When Ti2TaAlC2 in P63mc, hexagonal is calculated with MACE-MPA-0 (machine-learned potential), the second-order elastic constant C44 is 123.2 GPa and the Voigt-Reuss-Hill Poisson ratio ν_VRH is 0.221. We ran HSE06 on H2P2ZrO6 in P-3m1, trigonal and found that its calculated VBM–CBM gap is 6.08 eV. When the (0001) surface of beta-Ge3N4 in P63/m (6.1 Å film) is calculated with PBE, the E_vac − E_CBM is 4.92 eV. We ran PBEsol on the (100) surface of In3Al2As5 in Imm2 (4.2 Å film) and found that its mean nearest-neighbour (NN) spacing is 2.483 angstrom, its extent of the slab's atomic coordinates along the surface normal is 2.920 angstrom and its shortest interatomic distance is 2.406 angstrom. We ran revPBE+D3(BJ) on the (1 1 0) surface of LiAg2Cd in Fm-3m, cubic (t_film = 11.7 Å) (remark: doubtful) and found that its near-Fermi-level density of states (DOS, window half-width ≈ 0.2 eV) is 0.340 states/eV per atom. We ran SevenNet-l3i5 (machine-learned potential) on the (0 1 0) surface of SnGe4Te5 in Cm, monoclinic (t_film = 8.4 Å) and found that its surface formation energy is 0.25 J m-2. We ran MACE-MPA-0 (machine-learned potential) on Al5Sb4As in I-4, tetragonal and found that its bulk modulus B_0 is 55 GPa. We ran PBEsol+D3(BJ) on the (0 0 1) surface of perovskite strontium tin oxide in Pnma, orthorhombic (t_film = 11.6 Å) (remark: doubtful: it includes the strain energy of another functional's geometry) and found that its surface formation energy is 1.64 J m-2. We ran PBEsol on the V(As)[0] defect in Tl3Al3P3SbAs2 in P31m, trigonal (36 atoms/cell) (remark: doubtful) and found that its net spin magnetic moment per cell is 0.248 Bohr magnetons and its largest atomic spin magnetic moment is 0.009 Bohr magnetons. When a slab model of the (100) surface of Zr3Si2 (thickness ~11 Å, As replacing the outermost Si atoms) is calculated with r²SCAN, the calculated VBM–CBM gap is 0.00 eV. We ran r2SCAN+SOC on the (1 1 1) surface of antifluorite dilithium selenide in Fm-3m, cubic (t_film = 17.4 Å) and found that its E_vac − E_CBM is 1.08 eV. We ran LDA on the (0 1 0) surface of Co3Al4 in Cm, monoclinic (t_film = 5.4 Å) (remark: doubtful: it includes the strain energy of another functional's geometry) and found that its surface formation energy is 2.45 J m-2. We ran PBEsol on the V(Ge)[0] defect (site 2 of 5) in Ge5Si7 in Cm, monoclinic (36 atoms/cell) and found that its mean outward NN displacement Δr around the defect is -0.355 angstrom and its maximum host-atom displacement Δr_max is 0.658 angstrom. We ran r²SCAN on the W(Zr) defect (14-fold site) in ZrTi2O in Cmmm, orthorhombic (25% W doping) and found that its near-Fermi-level density of states (DOS, window half-width ≈ 0.4 eV) is 0.690 states/eV per atom. When a (10-11) film of LaGa2 (about 9 Å thick, with Li for the outermost Ga) is calculated with PBEsol, the workfunction is 2.16 eV. We ran PBEsol on the V(Cu)[0] defect in CuFeMn2O6 in R3, rhombohedral (40 atoms/cell) and found that its calculated energy of the lowest unoccupied state relative to the highest occupied state is 0.000 eV. When the (10-10) surface of Mg10CdPb in P-62m, hexagonal (t_film = 9.5 Å) is calculated with PBEsol (remark: doubtful), the near-Fermi-level density of states (DOS, window half-width ≈ 0.2 eV) is 0.345 states/eV per atom. We ran LAK on the (0 0 1) surface of Al4GeO8 in C2/m, monoclinic (t_film = 7.6 Å) (remark: doubtful: it includes the strain energy of another functional's geometry) and found that its surface formation energy is 1.54 J m-2. We ran rSCAN on the Nb(Ta) defect in a sheet of TaS2 (tantalum disulphide) (25% Nb doping) and found that its near-Fermi-level density of states (DOS, window half-width ≈ 0.4 eV) is 0.428 states/eV per atom. When NbV2SnO8 in Immm, orthorhombic is calculated with r2SCAN+rVV10 (remark: doubtful: it includes the strain energy of another functional's geometry), the energy relative to the composition-weighted average of VSnO4 and NbVO4 in their Cmmm forms is 14.48 meV per atom. When HfGeO4 (hafnium germanate) in I41/a, tetragonal is calculated with PBE (remark: doubtful: it includes the strain energy of another functional's geometry), the enthalpy of formation is -2.65 eV per atom. When the Cl(N) defect (site 3 of 4) in Ta2ZrN3 in P-6m2, hexagonal (16.7% Cl doping) is calculated with revPBE, the near-Fermi-level density of states (DOS, window half-width ≈ 0.4 eV) is 0.566 states/eV per atom. In the lab, Rb2TeBr6 (Fm-3m) shows an optical gap of 2.07 eV (powder, UV-visible absorption edge). When vacancy-ordered double perovskite rubidium hexabromotellurate(IV) in Fm-3m, cubic is calculated with HSE06@PBE, the calculated width of the largest electronic gap close to E_F is 2.663 eV and the calculated energy of the lowest unoccupied state relative to the highest occupied state is 2.663 eV. When the As(O) defect (next to 2 Al, 1 Cu and 1 In) in Cu2InAlO4 in P2/m, monoclinic (25% As doping) is calculated with PBE+D2, the calculated energy of the lowest unoccupied state relative to the highest occupied state is 0.000 eV.